DFT results

| Formula | Space group | System | Theory | Remark | Result | measured |
|---|---|---|---|---|---|---|
| RbNaH2O2 | Pm, monoclinic | [001] axis strained uniaxially by -1% | PBEsol | - | volume 16 Å³/atom | - |
| YSc2InN4 | I-4m2, tetragonal | +0.75% biaxial strain parallel to (001) | PBE | - | theoretical smallest direct gap 0.748 eV | - |
| Ag2InVO5 | P4mm | - | PBEsol | doubtful | density of states within about 0.2 eV of the Fermi level 0.212 states/eV per atom | - |
| Fe4CoNi3 | P4mm | +2.4% biaxial strain in the (100) plane, other dimensions held | revPBE | - | density of states within about 0.2 eV of the Fermi level 0.990 states/eV per atom; spin polarisation near the Fermi level -60.11 %; largest spin moment on one atom 2.631 μB | - |
| titanium orthosilicate | F-43m, cubic | - | HSE06 | - | theoretical band gap 5.7 eV | - |
| KLiSe2 | P6_3/mmc, hexagonal | - | HSE06 | - | theoretical smallest direct gap 1.239 eV | - |
| Pb4BeS4Se | Cm, monoclinic | - | PBE | - | volume 27 Å³/atom | - |
| CuIn4 | I4/mmm, tetragonal | - | LAK | - | density of states within about 0.2 eV of the Fermi level 0.374 states/eV per atom | - |
| sphalerite zinc monoselenide | - | -1% biaxial strain parallel to (111) | WC | - | volume 22 Å³/atom | unstrained ZnSe (F-43m): volume 22.76 Å³/atom (diffraction) |
| pyrite-type ruthenium ditelluride | - | at 6 gigapascals | HSEsol | - | theoretical smallest direct gap 0.947 eV | - |
| In2GaAsSb2 | Imm2, orthorhombic | - | PBEsol | without LO-TO splitting | top optical phonon 220 cm-1 | - |
| h-boron nitride | - | +1% biaxial strain parallel to (0001) | GLLB-SC | doubtful | hole mass (harmonic mean over directions) 1.245 m_e | - |
| Mg3NiCr8O16 | Cm, monoclinic | - | PBE+U | - | largest spin moment on one atom 2.930 μB | - |
| β-trisilicon tetranitride | P6_3/m, hexagonal | input structure in space group P63/m | HSE06@PBE | - | theoretical band gap 5.8 eV | Si3N4 (amorphous): band gap 5.0 eV (298 K) |
| AsNbS4 | I-4, tetragonal | - | PBE+D3(BJ) | - | mean electron mass 0.86 m_e | - |
| Mo2Se3Te | P3m1, trigonal | (0001) biaxial strain, ε_∥ = -3%, ε_⊥ = 0 | MACE-MPA-0+D3(BJ) (machine-learned potential) | - | energy relative to the unstrained cell 22.82 meV/atom; mean in-plane stress, positive in tension -6.232 GPa | - |
| HfZrWC | P-6m2, hexagonal | [0001] axis strained uniaxially by -2% | PBEsol | - | theoretical band gap 0.0 eV | - |
| Ga3AlAs4 | Pm | +2% biaxial strain in the (001) plane | HSE06@PBE | - | theoretical band gap 1.2 eV | Ga0.75Al0.25As (alloy, F-43m): band gap 1.81 eV (film, 300 K, direct, reflectivity) |
| B1 strontium monoxide | - | - | r2SCAN | - | shear modulus (Hill average) 59.95 GPa; Young's modulus (Hill average) 148.2 GPa; elastic constant C11 185.0 GPa; elastic constant C12 47.94 GPa; elastic constant C44 54.83 GPa | shear modulus 59 GPa (cubic, 293 K, polycrystal average from single-crystal data), Young's modulus 146.9 GPa (240 K, Hill average of single-crystal elastic constants), C11 172.6 GPa (single crystal, 200 K), C12 45 GPa, C44 56 GPa (NaCl type, single crystal, 298 K, adiabatic) |
| GaAlP2 | P3m1, trigonal | [11-20] axis strained uniaxially by +0.75% | PBE | - | mean electron mass 0.39 m_e | - |
| InYAl2N4 | P-42m | +1% biaxial strain in the (110) plane | HSE06@PBE | - | theoretical band gap 2.3 eV | - |
| MnPdTi2O6 | R3, rhombohedral | - | PET-OMat-S (machine-learned potential) | - | lowest optical phonon at the zone centre (negative if imaginary) 144.7 cm⁻¹ | - |
| Na5LiSe6 | P-62m, hexagonal | - | LDA | - | volume 23 Å³/atom | - |
| Ti2V2Si3Pd | Pm, monoclinic | [001] axis strained uniaxially by -1% | r2SCAN | - | longest distance from Pd to its first shell of neighbours 2.949 Å; mean transverse strain 0.337 % | - |
| Mg2VO4 | Fd-3m, cubic | - | LDA | - | bulk modulus 180 GPa | - |
| hafnium zirconate | Pc, monoclinic | -3% biaxial strain parallel to (001) | PBE | - | longest distance from Zr to its first shell of neighbours 2.323 Å; strain normal to the (001) plane 2.930 % | - |
| Hf2VMoSi4 | Pmmm, orthorhombic | - | r2SCAN | doubtful: it includes the strain energy of another functional's geometry | energy of formation -0.2 eV/atom | - |
| Zr2W2C3 | R3m | +0.5% biaxial strain in the (0001) plane | LDA | - | density of states within about 0.2 eV of the Fermi level 0.458 states/eV per atom | - |
| LaB2 | P6/mmm, hexagonal | -1.5% biaxial strain parallel to (11-20) | PET-MAD-S 1.6 (machine-learned potential) | - | energy relative to the unstrained cell 5.814 meV/atom; mean in-plane stress, positive in tension -4.644 GPa | - |
| Al4P3N | P-43m, cubic | - | PBEsol | - | energy of formation -0.6 eV/atom | - |
| Sn4S6TeSe | Pm, monoclinic | - | PBE+D3(BJ) | - | density of states within about 0.4 eV of the Fermi level 0.118 states/eV per atom | - |
| CoAuGe2 | Pmn21 | - | PBE | - | lattice constant a 3.641 Å; lattice constant b 5.736 Å; lattice constant c 6.147 Å; density 10.38 g/cm³; mean distance to the nearest neighbour 2.448 Å; shortest distance from Au to its first shell of neighbours 2.480 Å | - |